First-principles data

Within DFT (PBEsol), SrAl₂Si₂ (strontium aluminum silicide) (space group P-3m1) is found to have a lattice parameter a of 4.180 Å, a cell parameter along the c axis of 7.338 Å, a volumetric mass density of 2.958 g cm⁻³, a mean distance to the closest neighbouring atom of 2.646 Å and a minimum interatomic distance of 2.522 Å. Measurements on it find a = 4.19, c = 7.429 Å (trigonal CaAl2Si2-type, powder XRD).